DFT results

Crystal & Symmetry & Case & Theory & Result & experimental value \\
\hline
chalcopyrite AgGaS2 & I-42d & - & PBEsol & volume per atom 20.9 Å³ per atom & volume = 21.30 Å³/atom (diffraction) \\
orthorhombic MoWGeSi$_{3}$ & Amm2, No. 38 & - & r2SCAN & formation energy per atom -0.27 eV atom⁻¹ & - \\
MnP-type palladium monosilicide(0 0 1) slab & - & 12.1-Å-thick slab & RPBE & DOS within ~0.2 eV of E$_{F}$ 0.422 states/eV per atom & - \\
ZrRu2 & P63/mmc & neutral Ru vacancy (site 2 of 2), 36-atom cell, Ru-rich & PBEsol & defect formation energy 2.79 eV & - \\
Tl2AlInSe4 & I-42m & (100) surface, 12.0 Å film & rev-vdW-DF2 & electron affinity χ 5.09 eV & - \\
ZnAlGaSe4 & I-4 & - & SevenNet-0 (machine-learned potential) & volume per atom 25.0 Å³ per atom & - \\
orthorhombic AlZr$_{2}$HfC$_{4}$ & Pmmm, No. 47 & - & LDA & DOS within ~0.4 eV of E$_{F}$ 0.378 states/eV per atom & - \\
rhombohedral Ga$_{5}$PAs$_{4}$(11$\bar{2}$0) slab & R3m, No. 160 & 7.9-Å-thick slab & PBEsol & surface energy γ 0.70 J m-2 & - \\